compound & symmetry & case & experiment & theory & remark & result \\
\hline
vanadium silicide VSi₂ & P3₂12, no. 153 & Zr_{V} center, 1 in 9 & - & MS-PBEl & doubtful: it includes the strain energy of another functional's geometry & substitution energy E_sub 0.5 eV \\
perovskite KUO₃ & - & - & ordered moment = 0.2 μB (for U, roughly, at a low temperature, by neutron diffraction, on a powder) & HISS & - & computed ε(lowest unoccupied) − ε(highest occupied) 5.071 eV; maximum spin magnetic moment on a single atom 0.873 Bohr magnetons \\
calcium magnesium arsenide CaMg₅As₄ & P3̄m1, no. 164 & - & - & PBEsol & - & elastic tensor component C13 28.40 GPa; elastic tensor component C33 90.60 GPa; elastic tensor component C44 32.37 GPa; ν_VRH 0.263; polycrystalline longitudinal elastic wave velocity vl 5.234 km s⁻¹; transverse sound velocity vt of the polycrystalline aggregate 2.967 km s⁻¹ \\
In₄Ga₂PAs₅ & P1, no. 1 & Ti_{In} center (site 1 of 4), 1 in 12 & - & r²SCAN & - & total spin moment per cell 1 Bohr magnetons; maximum spin magnetic moment on a single atom 0.840 Bohr magnetons \\
Ti₃Mn₈Ga intermetallic & P3m1, no. 156 & Mg_{Ti} center (next to 12 Mn and 4 Ti), 1 in 9 & - & MS-B86bl & - & electronic DOS in a window of about ±0.4 eV centered on the Fermi energy 1.028 states/eV per atom \\
CaZn & Pm-3m & (110) surface, 20.4 Å film & - & rev-vdW-DF2 & - & electronic DOS in a window of about ±0.2 eV centered on the Fermi energy 0.727 states/eV per atom \\
Mo₄GaGeC₂ & P6̄m2, no. 187 & Zn_{Ge} center, 1 in 4 & - & PBEsol & - & substitution energy E_sub 0.2 eV \\
V₄Rh₄Co intermetallic & I4/mmm, no. 139 & Au_{Rh} center, 1 in 12 & - & PET-OMat-S (machine-learned potential) & - & substitution energy E_sub 0.9 eV \\
SrCuMnSe3 & Cmcm & neutral Se vacancy (3-fold site), 36-atom cell, from the pure elements & - & PET-OMat-S (machine-learned potential) & - & E_f 0.8 eV \\
indium gallium selenide In₃GaSe₄ & Cm, no. 8 & - & - & LDA & doubtful: the gap is so narrow that the bands may be inverted & me* 0.06 m_e \\
TaMnCoGa intermetallic & F4̄3m, no. 216 & - & - & HSE06 & - & computed widest DOS gap near the Fermi level EF 1.136 eV; computed ε(lowest unoccupied) − ε(highest occupied) 1.136 eV \\
zirconium telluride Zr₅Te₄ & I4/m, no. 87 & Cd_{Zr} center (12-fold site), 1 in 15 & - & optPBE-vdW & - & electronic DOS in a window of about ±0.4 eV centered on the Fermi energy 0.605 states/eV per atom \\